Calculated properties

vdW-DF3-opt2 gives Si3GeC4 [Amm2] (at 12 GPa) an atomic volume of 10.7 Å^3/atom.

HSE06+D3 predicts that body-centered cubic Ar (remark: doubtful: two programs disagree under rVV10) has an atomic volume of 43.2 Å^3/atom.

DFT-PBEsol gives Au3 La2 Ni2 [C2/m] an atomic volume of 19.3 Å^3/atom.

DFT-r2SCAN gives Al5 Pt2 Ti1 [P2/m] an atomic volume of 15.1 Å^3/atom.

revTPSS gives NiAs-type IrSn [P6₃/mmc] ((112̄0)-plane biaxial strain: +1.5%) an atomic volume of 19.2 Å^3/atom. Measurements on unstrained IrSn (P63/mmc) find a volume of 19.05 Å³/atom (diffraction).

DFT-PBEsol gives Co1 Pt5 [C2/m] an atomic volume of 14.4 Å^3/atom.

WC predicts that MoMnFeAl [F-43m] has an atomic volume of 12.2 Å^3/atom.

DFT-r2SCAN predicts that Ir7 Ru1 [Fm3̄m] has an atomic volume of 14.2 Å^3/atom.

MACE-MPA-0 (machine-learned potential) predicts that Ir2 Pd1 Ta3 [P4/mmm] has an atomic volume of 16.3 Å^3/atom.

r2SCAN+rVV10 predicts that In2 Te3 Ti1 [P2₁/m] has an atomic volume of 29.0 Å^3/atom.

DFT (LDA) gives δ-HfN an atomic volume of 11.1 Å^3/atom. In experiments on it, the volume is 11.53 Å³/atom (diffraction).

DFT-PBEsol predicts that Cr1 Ga2 O8 Te1 [Cmmm] ((001)-plane biaxial strain: -1.2%) has an atomic volume of 10.1 Å^3/atom.

DFT (LDA) gives Mg1 Te1 [F4̄3m] (ε_[111] = -4.5%, uniaxial) an atomic volume of 31.9 Å^3/atom. Measurements on unstrained Mg1 Te1 (P63mc) find a volume of 33.00 Å³/atom (diffraction).

PET-MAD-S 1.6 (machine-learned potential) predicts that B6 Mg1 V2 [P6/mmm] has an atomic volume of 8.2 Å^3/atom.

DFT-r2SCAN predicts that Nb3 W3 Zr2 [Immm] has an atomic volume of 18.1 Å^3/atom.

SevenNet-0 (machine-learned potential) predicts that Fe1 Ru1 Zn4 [Pmmm] has an atomic volume of 14.0 Å^3/atom.